crystal, symmetry, case, method, remark, result, lab value
Y4CdS2, Cmcm, -, r²SCAN, -, enthalpy of formation -1.44 eV atom⁻¹, -
monoclinic RuInSr2O6 (201), No. 12, -, r²SCAN, -, surface energy 1.39 J/m^2, -
tetragonal PbPd5Si (001), No. 123, -, r²SCAN, "on the Pd side of (001), next to Pd", "r2SCAN E_act for H2O_ads dissociation 1.23 eV; r2SCAN E_act for surface dissociation of H2O (gas-phase initial state) 0.83 eV; adsorption energy ΔE_ads of H2O dissociated into neighboring fragments, calculated with r2SCAN 0.09 eV; TS energy for H2O bond scission calculated with the r2SCAN meta-GGA 0.826 eV", -
tetragonal AgErTe2, No. 113, -, r2SCAN+rVV10, 4f moments left out, magnetic moment 0.00 μ_B/atom, -
hexagonal Al3Pd2U (20-21), No. 191, -, r²SCAN, -, surface energy 1.67 J/m^2, -
cubic SrTiO3, Pm-3m, no spin, r²SCAN, -, volume 11.9 Å^3/atom, SrTiO3 (Pm-3m): volume 11.85 Å³/atom (diffraction)
rhombohedral CuSc3O, No. 167, -, r2SCAN+rVV10, -, magnetic moment 0.00 μ_B/atom, -
Er2SbSe, Pmmn, -, r²SCAN, 4f moments left out, magnetic moment 0.00 μ_B/atom, -
cubic LaBi (lanthanum bismuthide), No. 225, no spin, r²SCAN, -, enthalpy of formation -1.31 eV atom⁻¹, "LaBi (NaCl type, Fm-3m): formation enthalpy -53 kcal/mol"
Y15GaGe16O56, Cm, -, r²SCAN, -, crystal density 5.93 g/cm³; energy relative to competing phases 4 meV/atom; cohesive energy E_c 6.04 eV atom⁻¹, -
monoclinic In2Ba5O2, No. 12, -, r2SCAN+rVV10, -, enthalpy of formation -1.50 eV atom⁻¹, -
rhombohedral Sc4Ba3O9, No. 148, -, an optimally tuned hybrid (PBE-based), -, tuned short-range Hartree–Fock exchange fraction 24.5 %; mean-square spread of the Wannier orbital chosen for optimal tuning 1.76 Å², -
tetragonal Al2ZrGe, No. 139, -, PBEsol, -, magnetic moment 0.00 μ_B/atom, -
orthorhombic BiAuK2, No. 63, -, r²SCAN, -, ΔE for the lowest-energy site swap of two unlike atoms 0.96 eV, -
AgAlO2, P63/mmc, (10-10) surface, the study of adsorption in HSE06+D4 (starting from r2SCAN's structures), -, adsorption energy ΔE_H calculated with HSE06+D4 0.547 eV, -
monoclinic W18FeZn17N36, No. 12, -, r²SCAN, -, K_0 288 GPa, -